{"compound": "ZnHg2Te3", "space_group": "Imm2", "method": "HSE", "computed smallest direct gap [eV]": 0.54, "computed Eg (with SOC) [eV]": 0.26, "density ρ [g/cc]": 7.11, "E_hull (compound itself excluded from the hull) [meV per atom]": 7}
{"compound": "KCu8As4", "space_group": "I4/m", "method": "r²SCAN", "heat of formation [eV per atom]": -0.14}
{"compound": "Co3O2(BO3)", "space_group": "Pbam", "method": "r2SCAN+U", "heat of formation [eV per atom]": -1.66}
{"compound": "HfLaSbO6", "space_group": "P312", "method": "r2SCAN's bands fitted to HSE06's (with spin-orbit coupling)", "Eg used (HSE06+SOC) [eV]": 5.17}
{"compound": "rock-salt LaSe", "space_group": "Fm-3m", "system": "gap: HSE06, wavelength: 365, period: 100, width: 30, height: 150", "method": "Meep, on PBEsol", "wire-grid extinction ratio (ER) at λ = 365 nm [dB]": 5.2, "365 nm transmittance as a wire-grid polarizer [%]": 82}
{"compound": "Cd4Te3Se", "space_group": "P-43m", "method": "AMSET without the carriers' screening of phonons (r2SCAN's bands fitted to HSE06's, with spin-orbit coupling)", "AMSET-predicted Seebeck coefficient α at 900 K for 10¹⁹ cm⁻³ electron doping [μV/K]": -172, "intrinsic electron–polar-phonon scattering rate at 900 K [per ps]": 97.8, "relative contribution of polar optical phonons to electron scattering in the pure crystal at 900 K [%]": 95}
{"compound": "In6HgTe4", "space_group": "P-1", "system": "(011) slab", "method": "r2SCAN+rVV10", "surface formation energy [J/m^2]": 0.41}
{"compound": "chalcopyrite zinc silicon arsenide", "method": "r2SCANh", "computed energy band gap [eV]": 1.86, "measured": "band gap 1.7 eV"}
{"compound": "Mg2PtO4", "space_group": "Imma", "method": "HSE06 with spin-orbit coupling", "n-side electron DOS mass [mₑ]": 1.16, "computed minimum direct gap minus fundamental gap [eV]": 0.00}
{"compound": "Mo3Se3I", "space_group": "R-3", "method": "r2SCAN+rVV10", "heat of formation [eV per atom]": -0.58}
{"compound": "Ir2ThGe2", "space_group": "P4/nmm", "method": "r²SCAN", "bulk modulus B [GPa]": 189}
{"compound": "brownmillerite Sr2In2O5", "space_group": "Ima2", "method": "HSE", "computed energy band gap [eV]": 2.31}